Crystal	Space group	measured	Theory	Remark	Result
bismuth oxyselenide (Bi₂O₂Se)	No. 139	-	DFT (PBE)	of the electrons alone, at long wavelengths	n 3.56; birefringence δ 0.502
yttrium aluminum garnet (Y₃Al₅O₁₂)	-	bulk modulus 180.3 GPa (garnet)	revTPSS	-	bulk elastic modulus 179 GPa
alpha-diplatinum silicide	-	formation enthalpy -213.4 kJ/mol	rVV10	-	formation enthalpy -0.6 eV atom⁻¹
filled skutterudite Ru₄EuSb₁₂	-	a = 9.282 Å (filled skutterudite)	PBE+D3	-	a 9.283 Å
M'-YTaO4	P2/c	formation enthalpy -2067 kJ/mol (M' monoclinic, powder, 298 K, oxide melt solution calorimetry with literature oxide enthalpies)	r2SCAN0	-	formation enthalpy -3.6 eV atom⁻¹
AgZr₂	No. 139	a = 3.246, c = 12.004 Å (X-ray powder diffraction)	DFT (PBEsol)	-	c lattice constant 11.967 Å
α-cesium chloride	No. 221	a = 4.1 Å (CsCl type, 298 K)	DFT (r2SCAN)	-	a 4.149 Å
yttrium gallium garnet (Y₃Ga₅O₁₂)	-	band gap 6.6 eV (garnet, 298 K)	revPBE	-	calculated energy gap 3.3 eV
rubidium titanyl phosphate (RbTiO(PO₄))	No. 33	-	rev-vdW-DF2	-	shear modulus of a randomly oriented polycrystal 51.9 GPa; isotropic modulus of elasticity E 129 GPa; isotropic Poisson ratio ν 0.246; elastic constant C11 158 GPa; elastic constant C12 41.6 GPa; elastic constant C13 46.5 GPa
cobalt phosphorus trisulfide (CoPS₃)	No. 12	-	vdW-DF-cx	-	calculated energy gap 0.0 eV
spinel CdFe2O4	Fd-3m	-	revPBE	-	mean atomic volume 12 A^3/atom
spinel tricobalt tetroxide	-	bulk modulus 190 GPa	LAK	-	bulk elastic modulus 221 GPa
double perovskite cesium sodium iron chloride	-	a = 10.333 Å (X-ray powder diffraction)	MS2	-	a 10.357 Å
zinc-blende CuCl	F-43m	shear modulus 8.9 GPa, Young's modulus 24.8 GPa, Poisson's ratio 0.396 (zincblende, Hill average from single-crystal stiffnesses, ultrasonic pulse), C11 47 GPa (sphalerite, 300 K), C12 36.2 GPa (sphalerite, 300 K)	HSEsol	-	shear modulus of a randomly oriented polycrystal 11.6 GPa; isotropic modulus of elasticity E 32.5 GPa; isotropic Poisson ratio ν 0.403; elastic constant C11 64.6 GPa; elastic constant C12 51.8 GPa; elastic constant C13 51.8 GPa
perovskite KZnF3	Pm-3m	bulk modulus 79.97 GPa (cubic perovskite, 295 K, adiabatic, from single-crystal elastic constants, ultrasonic pulse)	r2SCAN0	-	bulk elastic modulus 88 GPa
YNaTe₄O₁₀	No. 133	-	r2SCAN+D3	-	formation enthalpy -1.7 eV atom⁻¹